DFT results

monoclinic Ga$_3$AlAs$_2$Sb$_2$ (Cm, #8) was studied in GGA-PBEsol, where its cell volume per atom equals 25.6 Å³ per atom.
Within RPBE, orthorhombic magnesium manganese fluoride (MgMnF$_4$) (Cmmm, #65) (+1% [010] uniaxial strain) is found to have a cell volume per atom of 13.0 Å³ per atom.
Within MACE-MPA-0+D3(BJ) (machine-learned potential), rhombohedral sodium yttrium oxide (R-3m, #166) is found to have a cell volume per atom of 13.8 Å³ per atom. As measured, NaYO2 (C2/c) has a volume of 13.62 Å³/atom (diffraction).
monoclinic SnGeSiN$_4$ (P2$_1$/m, #11) (-3% biaxial strain parallel to (001)) was studied in DFT-LDA, where its cell volume per atom equals 12.3 Å³ per atom.